DFT results

Formula; Space group; System; lab value; Functional; Remark; Result
Mg2CdHg4S7; R3m; +1.5% biaxial strain in the (0001) plane; -; HSE06; -; εzz (z normal to the (0001) plane) -1.243 %
YSi2TaO8; I-4m2; -; -; MS0; -; E_f -3.1 eV per atom
Au2AgIn2Sn; P-4m2; -; -; LAK; -; N(E) within ~0.2 eV of EF 0.346 states/eV per atom
SrAu5; F-43m; -; -; optB88-vdW; without LO-TO splitting; highest phonon wavenumber at q = 0 (without LO–TO splitting) 197 1/cm
Hf4NbWAl6; C2/m; -; -; HSE06; -; elastic-constant Debye temperature TD 353.3 K
In2GaAl3N6; P3m1; -; -; PBEsol; without LO-TO splitting; highest phonon wavenumber at q = 0 (without LO–TO splitting) 802 1/cm
SnPtS2Te2; P2/m; -; -; HSE06+D3(BJ); -; elastic-constant Debye temperature TD 218.2 K
Cs3TlF4; R3m; biaxially strained by -1% in the (0001) plane; -; HSE06; -; "unit-cell parameter a 8.459 angstrom; lattice parameter c 10.51 angstrom; crystal density 5.195 g/cm^3; mean nearest-neighbor separation 2.713 angstrom; d_min(Tl–first shell) 2.429 angstrom; distance from Tl to its farthest first-shell neighbor 2.429 angstrom"
YSc2C2; P-3m1; -; -; HSE06; -; "N(E) within ~0.4 eV of EF 0.299 states/eV per atom; excess enthalpy over a mechanical mixture of P-3m1 Y3C2 and P-3m1 Sc3C2 39.90 meV/atom"
AgZnAsSe4; I-4; -; -; PBEsol; -; "C13 30.50 GPa; C33 56.68 GPa; C44 26.55 GPa; VRH Poisson's ratio 0.280; longitudinal wave velocity of the polycrystalline aggregate 3.425 km s⁻¹; transverse acoustic velocity vT in polycrystalline form 1.894 km s⁻¹"
Nb3Fe; Fm-3m; -; -; HSE06; doubtful: a missing or small moment may come from starting with too little spin, or none; E_f 0.3 eV per atom
molybdenum diarsenide; C2/m; C2 before optimization; -; LAK; doubtful: it includes the strain energy of another functional's geometry; E_f -0.2 eV per atom
YCoIn2; Cmcm; -; -; PET-OMat-S (machine-learned potential); -; E_f -0.3 eV per atom
copper chromium diselenide; R3m; -; volume 18.89 Å³/atom (diffraction); LDA; -; atomic volume 18 Å³/atom
CsBaSbBr6; P312; -; -; PBEsol; -; K0 9 GPa
KLaO2; R-3m; 7.5 GPa; KLaO2 (R-3m) at ambient pressure: volume 18.49 Å³/atom (diffraction); PET-MAD-S 1.6 (machine-learned potential); -; atomic volume 17 Å³/atom